Simulation summary

Q: What does hybrid DFT (HSE06) give for Li2CdGeS4 (Pmn21)?
A: The lattice constant a is 7.778 Å, the lattice constant b is 6.864 Å and the lattice constant c is 6.405 Å.
In the lab, Li2CdGeS4 (Pmn21) shows a = 7.737, b = 6.85, c = 6.369 Å (single crystal, 295 K, single-crystal X-ray diffraction, on the paper's own axes).

Q: What does DFT (r2SCAN) give for Cu substituting for Ir (site 3 of 3) in Ca2Ir5B4 (Fmmm) (1 in 15)?
A: The density of states within about 0.4 eV of the Fermi level is 0.200 states/eV per atom.

Task: estimate the DFT-PBEsol result for Ag<sub>3</sub>SeF<sub>2</sub>(010) surface (Immm) (10.3 Å film).
Answer: work function 5.25 eV

Task: estimate the hybrid DFT (HSE06) result for a neutral Zn vacancy (6-fold site) in Zn4SnGeO8 (C2/m) (28-atom cell) (remark: doubtful: the moment doesn't fit the electron count, so bands are partly filled on this k-mesh).
Answer: theoretical widest gap near the Fermi level 1.411 eV, theoretical gap between filled and empty levels 0.000 eV, net spin moment of the cell 1.5 μB and largest spin moment on one atom 0.557 μB

Q: What does DFT (r2SCAN) give for Ga2Al3As5 (Cm)?
A: The lattice constant a is 13.31 Å, the lattice constant b is 4.014 Å and the lattice constant c is 9.827 Å.

Task: estimate the DFT (r2SCAN) result for Hf<sub>Zr</sub> in ScZrPd<sub>6</sub> (P4/mmm) (1 in 4) (remark: doubtful).
Answer: density of states within about 0.4 eV of the Fermi level 0.304 states/eV per atom

Task: estimate the DFT-PBEsol result for Cs<sub>2</sub>CdGeS<sub>3</sub>O (P1) (remark: doubtful).
Answer: hole mass (harmonic mean over directions) 1.892 m_e

Task: estimate the r²SCAN+rVV10 result for Sc<sub>4</sub>IrCoNi<sub>2</sub> (R-3m).
Answer: density of states within about 0.2 eV of the Fermi level 0.596 states/eV per atom

Q: What does PET-OMat-S (machine-learned potential) give for V<sub>Ga</sub><sup>0</sup> (site 7 of 7) in Ga<sub>7</sub>P<sub>2</sub>Sb<sub>5</sub> (Cm) (42-atom cell, from the pure elements)?
A: The formation energy is 2.44 eV.

Task: estimate the DFT (r2SCAN) result for Cu2HgGeSSe3 (Cm).
Answer: lattice constant a 8.080 Å, lattice constant b 8.110 Å and lattice constant c 6.763 Å

Task: estimate the hybrid DFT (HSE06) result for a (110) surface slab of Rh<sub>8</sub>Pt (about 11 Å thick ({100} on the underlying cubic axes), with Co for the outermost Rh).
Answer: magnetic moment 0.93 μB/atom

Task: estimate the HSE06+D3(BJ) result for a neutral Ga vacancy (site 5 of 5) in In3Ga5Se6S2 (P3m1) (48-atom cell).
Answer: theoretical widest gap near the Fermi level 0.463 eV and theoretical gap between filled and empty levels 0.000 eV

Q: What does PET-MAD-S 1.6 (machine-learned potential) give for Li<sub>2</sub>Ta<sub>3</sub>N<sub>5</sub> (C2/m)?
A: The volume is 9.9 Å³/atom.

Task: estimate the DFT-PBEsol result for the (100) surface of Ag2SiS3 (Cmc21) (17.1 Å film).
Answer: electron affinity 4.16 eV

Task: estimate the r²SCAN+D3(BJ) result for O<sub>S</sub> in 1T-TaS<sub>2</sub> (P-3m1) (5.56% O).
Answer: lattice constant a 3.342 Å

Task: estimate the PET-OMAD-S (machine-learned potential) result for Hf<sub>3</sub>Ag (Pm-3n).
Answer: volume 20.1 Å³/atom